First-principles data

the RPA on the volume (on PBEsol's orbitals) run on defect chalcopyrite CdIn2Te4 (I-4) finished: RPA atomic volume = 35.04 Å3/atom [experimental value: volume 34.10 Å³/atom (diffraction)]
HSE06 run on Mn2SnSeS3 (Amm2, No. 38) finished: theoretical lowest direct bandgap = 1.61 eV, crystallographic density Dx = 4.55 g/cm^3
r2SCAN run on Pt2TeSe3 (P3m1, No. 156) finished: volume per atom = 24.4 Å3/atom
r2SCAN run on HfIrGa2 (Cmcm, No. 63) finished: volume per atom = 16.4 Å3/atom
r2SCAN run on WRe2C (P3m1, No. 156) finished: elastic shear modulus = 164 GPa, E-modulus = 432 GPa
r2SCAN run on LaNi4Cu (P-6m2, No. 187) finished: largest local moment = 0.34 μ_B, Js = 0.14 T, absolute spin polarisation at the Fermi level = 55 %, min(E_non-FM) − EFM = 13 meV per magnetic atom
r2SCAN run on TiCo3B2 (P6/mmm, No. 191) finished: volume per atom = 9.6 Å3/atom
r2SCAN run on FeBe2Si2 (C2/m, No. 12) finished: volume per atom = 10.8 Å3/atom